{"compound": "Hf-Rh-Ni-Zn compound HfRhNiZn", "space_group": "No. 119", "system": "Zr_Hf, substitution level 1/8", "method": "rVV10", "near-Fermi-level density of states (DOS, window half-width ≈ 0.4 eV) [states/eV per atom]": 0.407}
{"compound": "V-Mn-Zn compound VMn₂Zn", "space_group": "No. 123", "system": "neutral antisite vanadium on the Zn sublattice, 32-site supercell", "method": "DFT (r2SCAN)", "remark": "doubtful", "maximum host-atom displacement [angstrom]": 0.084}
{"compound": "Rh-Pt compound Rh₅Pt₄", "space_group": "No. 139", "system": "(0 0 1) face, 7.7 Å slab", "method": "DFT (r2SCAN)", "average nearest-neighbor distance [angstrom]": 2.668, "film thickness t from the outermost nuclear positions [angstrom]": 5.681, "shortest interatomic contact [angstrom]": 2.646}
{"compound": "Ba-Ca-Pt compound BaCaPt", "space_group": "No. 129", "system": "(1 0 0) face, 9.4 Å slab", "method": "DFT (r2SCAN)", "vacuum work function [eV]": 2.5}
{"compound": "zinc-blende CdS", "space_group": "F-43m", "method": "hybrid DFT (HSE06)", "bulk elastic modulus [GPa]": 59, "observed": "CdS (P63mc): bulk modulus 62 GPa"}
{"compound": "Cs₂GeF₂Cl₄(1 0 0) surface", "space_group": "No. 139", "system": "3.5 Å slab", "method": "SevenNet-l3i5 (machine-learned potential)", "surface formation energy [J/m^2]": 0.1}
{"compound": "Cs2PdHgCl6", "space_group": "I4/mmm", "system": "(100) surface, 11.1 Å film", "method": "hybrid DFT (HSE06)", "theoretical smallest direct gap [eV]": 2.704}
{"compound": "tetragonal Pt₃Al", "space_group": "No. 127", "system": "Ga_Al, substitution level 1/8", "method": "hybrid DFT (HSE06)", "remark": "doubtful: it includes the strain energy of another functional's geometry", "substitution energy [eV]": 1.0}
{"compound": "Pd-Ga compound Pd₂Ga", "space_group": "No. 2", "method": "PET-OMat-S (machine-learned potential)", "mean atomic volume [Å³/atom]": 15, "observed": "Pd2Ga (Pnma): volume 14.43 Å³/atom (295 K, diffraction)"}
{"compound": "W₃Ge (tungsten germanide)", "space_group": "No. 223", "method": "vdW-DF2", "near-Fermi-level density of states (DOS, window half-width ≈ 0.4 eV) [states/eV per atom]": 0.479}
{"compound": "YAgTe2", "space_group": "P-421m", "method": "DFT (PBEsol)", "polycrystalline shear modulus in the Voigt-Reuss-Hill approximation [GPa]": 23.37, "E_Hill [GPa]": 59.94, "elastic constant C11 [GPa]": 67.90, "elastic constant C12 [GPa]": 30.71, "elastic constant C13 [GPa]": 38.66, "elastic constant C33 [GPa]": 61.78}
{"compound": "ScIrO₄ (scandium iridium oxide)", "space_group": "No. 14", "method": "DFT (PBEsol)", "mean atomic volume [Å³/atom]": 11}